[DFT-PBE] ErFe4Co5Ge4 (I4/mcm): lattice parameter a = 7.867 Å, unit-cell edge length c = 11.80 Å
[DFT-r2SCAN] orthorhombic TiTaGeSi₃ (No. 21), (010) in-plane biaxial strain of -4.5%: lattice parameter a = 4.631 Å, b-axis lattice constant = 8.589 Å, unit-cell edge length c = 8.241 Å, mass per unit volume = 7.817 g/cc, average nearest-neighbour interatomic distance = 2.431 Å, shortest Ti–neighbor distance in the first coordination shell = 2.467 Å
[PBE+U] cubic KCr₄Ni₃O₁₂ (No. 204): lattice parameter a = 7.397 Å
[DFT-PBE] delta-H₃AlO₃, (001) in-plane biaxial strain of -2%: lattice parameter a = 5.014 Å, b-axis lattice constant = 5.053 Å, unit-cell edge length c = 7.319 Å, mass per unit volume = 2.794 g/cc, average nearest-neighbour interatomic distance = 1.126 Å, shortest H–neighbor distance in the first coordination shell = 0.989 Å; vs measured: H3AlO3 (P212121): a = 5.063 Å (neutron diffraction, on the paper's own axes); unstrained H3AlO3 (hexagonal AH3): density = 2.42 g/cm³
[rev-vdW-DF2] monoclinic Mo₄S₅SeTe₂ (No. 8): lattice parameter a = 26.75 Å, b-axis lattice constant = 3.278 Å, unit-cell edge length c = 5.644 Å, mass per unit volume = 6.009 g/cc, average nearest-neighbour interatomic distance = 2.473 Å, conventional-cell β = 101.3 °
[DFT-r2SCAN] cubic NaBaNbBiO₆ (No. 216), P = 12 GPa: lattice parameter a = 8.174 Å, mass per unit volume = 6.790 g/cc, average nearest-neighbour interatomic distance = 2.154 Å, shortest Ba–neighbor distance in the first coordination shell = 2.891 Å, d_max from Ba to its first coordination shell = 2.891 Å, (V − V_0)/V_0 = -6.885 %
[DFT-PBEsol] thortveitite-type magnesium pyroarsenate, uniaxially strained by -0.8% along [100]: lattice parameter a = 6.422 Å, b-axis lattice constant = 8.638 Å, unit-cell edge length c = 4.808 Å, mass per unit volume = 3.956 g/cc, average nearest-neighbour interatomic distance = 1.766 Å, shortest Mg–neighbor distance in the first coordination shell = 2.044 Å; vs measured: Mg2As2O7 (C2/m): a = 6.567, b = 8.524, c = 4.739 Å (X-ray diffraction, on the paper's own axes); unstrained Mg2As2O7 (thortveitite type, C2/m): density = 3.982 g/cm³ (directly measured density)
[DFT-PBE] MnCu7Sb4 (Amm2), -2% uniaxial strain along [001]: lattice parameter a = 4.065 Å, b-axis lattice constant = 8.117 Å, unit-cell edge length c = 12.17 Å, mass per unit volume = 8.159 g/cc, average nearest-neighbour interatomic distance = 2.609 Å, shortest Mn–neighbor distance in the first coordination shell = 2.597 Å
[DFT-r2SCAN] orthorhombic HfNb₃O₈ (No. 71): lattice parameter a = 6.056 Å, b-axis lattice constant = 6.815 Å, unit-cell edge length c = 6.966 Å, mass per unit volume = 6.761 g/cc, average nearest-neighbour interatomic distance = 2.022 Å
[PBE+D3(BJ)] trigonal InBiSe (No. 156), (0001) in-plane biaxial strain of +0.8%: lattice parameter a = 4.130 Å, unit-cell edge length c = 22.52 Å, mass per unit volume = 8.045 g/cc, average nearest-neighbour interatomic distance = 2.976 Å, shortest In–neighbor distance in the first coordination shell = 2.829 Å, d_max from In to its first coordination shell = 3.169 Å
[DFT-PBEsol] rhombohedral TiTaW₂Mo₄ (No. 166): lattice parameter a = 4.454 Å, unit-cell edge length c = 21.83 Å, mass per unit volume = 13.02 g/cc, average nearest-neighbour interatomic distance = 2.712 Å
[PBE+D3(BJ)] trigonal In₄Se₃S (No. 156), (0001) in-plane biaxial strain of +1.2%: lattice parameter a = 4.047 Å, unit-cell edge length c = 16.32 Å, mass per unit volume = 5.224 g/cc, average nearest-neighbour interatomic distance = 2.641 Å, shortest Se–neighbor distance in the first coordination shell = 2.661 Å, d_max from Se to its first coordination shell = 2.664 Å
[DFT-PBEsol] orthorhombic SnGeSi₂O₈ (No. 65), P = 10 GPa: lattice parameter a = 6.064 Å, b-axis lattice constant = 6.203 Å, unit-cell edge length c = 5.707 Å, mass per unit volume = 5.809 g/cc, average nearest-neighbour interatomic distance = 1.802 Å, shortest O–neighbor distance in the first coordination shell = 1.751 Å
[DFT-PBE] monoclinic Mn₃Ga (No. 11), (010) in-plane biaxial strain of +1%: lattice parameter a = 5.084 Å, b-axis lattice constant = 4.201 Å, unit-cell edge length c = 5.368 Å, mass per unit volume = 7.709 g/cc, average nearest-neighbour interatomic distance = 2.495 Å, shortest Ga–neighbor distance in the first coordination shell = 2.542 Å; vs measured: unstrained Mn3Ga (tetragonal, I4/mmm): density = 7184 kg/m³, or 7.184 g/cm³ (300 K, from X-ray cell)
[DFT (LDA)] tetragonal Hf₂ZrTiS₈ (No. 111), P = 10 GPa: lattice parameter a = 5.934 Å, unit-cell edge length c = 5.977 Å, mass per unit volume = 5.936 g/cc, average nearest-neighbour interatomic distance = 2.388 Å, shortest Zr–neighbor distance in the first coordination shell = 2.501 Å, d_max from Zr to its first coordination shell = 2.674 Å
[PBE+U] orthorhombic KCr₃F₁₀ (No. 43): lattice parameter a = 13.15 Å, b-axis lattice constant = 16.40 Å, unit-cell edge length c = 7.583 Å
[DFT-PBEsol] orthorhombic IrMoO₅ (No. 38), (001) in-plane biaxial strain of -1.6%: lattice parameter a = 3.693 Å, b-axis lattice constant = 3.845 Å, unit-cell edge length c = 12.43 Å, mass per unit volume = 6.925 g/cc, average nearest-neighbour interatomic distance = 1.864 Å, shortest O–neighbor distance in the first coordination shell = 1.779 Å
[DFT-PBEsol] monoclinic lanthanum lutetium oxide (No. 11), (001) in-plane biaxial strain of +2%: lattice parameter a = 5.865 Å, b-axis lattice constant = 3.784 Å, unit-cell edge length c = 6.401 Å, mass per unit volume = 8.462 g/cc, average nearest-neighbour interatomic distance = 2.215 Å, shortest O–neighbor distance in the first coordination shell = 2.158 Å
[DFT-PBEsol] tetragonal HfTi₂NbN₄ (No. 99): lattice parameter a = 3.068 Å, unit-cell edge length c = 8.667 Å, mass per unit volume = 8.614 g/cc, average nearest-neighbour interatomic distance = 2.105 Å, shortest Ti–neighbor distance in the first coordination shell = 2.026 Å, d_max from Ti to its first coordination shell = 2.208 Å
[DFT-r2SCAN] V12AlSn3 (Pmmm): lattice parameter a = 4.914 Å, b-axis lattice constant = 4.934 Å, unit-cell edge length c = 9.724 Å, mass per unit volume = 7.004 g/cc, average nearest-neighbour interatomic distance = 2.477 Å, shortest V–neighbor distance in the first coordination shell = 2.259 Å
[DFT-PBEsol] W4N3 (I4/mmm): lattice parameter a = 4.221 Å, unit-cell edge length c = 8.591 Å, mass per unit volume = 16.87 g/cc, average nearest-neighbour interatomic distance = 2.116 Å
[DFT-PBE] V2WGe6 (C222): lattice parameter a = 4.853 Å, b-axis lattice constant = 8.399 Å, unit-cell edge length c = 6.647 Å, mass per unit volume = 8.844 g/cc, average nearest-neighbour interatomic distance = 2.605 Å
[DFT-r2SCAN] orthorhombic Ba₂BiNbO₆ (No. 38), P = 7.5 GPa (remark: doubtful: the k-mesh, or the interpolation on it, may be too coarse): lattice parameter a = 8.261 Å, b-axis lattice constant = 6.047 Å, unit-cell edge length c = 6.090 Å, mass per unit volume = 7.342 g/cc, average nearest-neighbour interatomic distance = 2.142 Å, shortest O–neighbor distance in the first coordination shell = 1.896 Å
[PBE+U] monoclinic Mg₂V₃FeO₈ (No. 12): lattice parameter a = 10.49 Å, b-axis lattice constant = 6.028 Å, unit-cell edge length c = 6.041 Å, conventional-cell β = 125.0 °
[DFT-PBE] fluorite-type titanium hydride, P = 9 GPa: lattice parameter a = 4.339 Å, mass per unit volume = 4.056 g/cc, average nearest-neighbour interatomic distance = 1.879 Å, shortest Ti–neighbor distance in the first coordination shell = 1.879 Å, d_max from Ti to its first coordination shell = 1.879 Å, (V − V_0)/V_0 = -5.555 %; vs measured: TiH2 (fcc, Fm-3m) at ambient pressure: a = 4.44 Å, density = 3.752 g/cm³
[PBE+U] Na4VFe3O8 (C2/m): lattice parameter a = 11.40 Å, b-axis lattice constant = 6.133 Å, unit-cell edge length c = 5.289 Å, conventional-cell β = 107.9 °
[PBE+D3(BJ)] trigonal MoReS₂Se₂ (No. 156), P = 1.5 GPa: lattice parameter a = 3.164 Å, unit-cell edge length c = 12.18 Å, mass per unit volume = 7.926 g/cc, average nearest-neighbour interatomic distance = 2.432 Å, shortest Mo–neighbor distance in the first coordination shell = 2.393 Å, d_max from Mo to its first coordination shell = 2.515 Å
[DFT-PBEsol] orthorhombic MnFePtNi (No. 47) (remark: not the ground state): lattice parameter a = 3.620 Å, b-axis lattice constant = 3.624 Å, unit-cell edge length c = 3.676 Å, mass per unit volume = 12.55 g/cc, average nearest-neighbour interatomic distance = 2.561 Å
[DFT-PBE] face-centered cubic cobalt: lattice parameter a = 3.523 Å, mass per unit volume = 8.955 g/cc, average nearest-neighbour interatomic distance = 2.491 Å, shortest Co–neighbor distance in the first coordination shell = 2.491 Å, d_max from Co to its first coordination shell = 2.491 Å; vs measured: a = 3.54 Å (γ, fcc, high-temperature phase), density = 8.8 g/cm³ (fcc, 298 K)
[DFT-r2SCAN] monoclinic Y₂Sc₃AlN₆ (No. 8): lattice parameter a = 14.38 Å, b-axis lattice constant = 3.246 Å, unit-cell edge length c = 6.484 Å, mass per unit volume = 4.774 g/cc, average nearest-neighbour interatomic distance = 2.163 Å, conventional-cell β = 103.1 °
[DFT-PBEsol] brownmillerite-type Sr₂Fe₂O₅ (No. 46), in the ferromagnetic phase: lattice parameter a = 16.12 Å, b-axis lattice constant = 5.396 Å, unit-cell edge length c = 5.353 Å, mass per unit volume = 5.235 g/cc, average nearest-neighbour interatomic distance = 2.001 Å; vs measured: Sr2Fe2O5 (Ima2): a = 15.598, b = 5.661, c = 5.531 Å (diffraction, on the paper's own axes)
[DFT-r2SCAN] monoclinic Zn₄S₃Se (No. 6): lattice parameter a = 6.325 Å, b-axis lattice constant = 3.852 Å, unit-cell edge length c = 6.674 Å, mass per unit volume = 4.460 g/cc, average nearest-neighbour interatomic distance = 2.345 Å, conventional-cell β = 90.03 °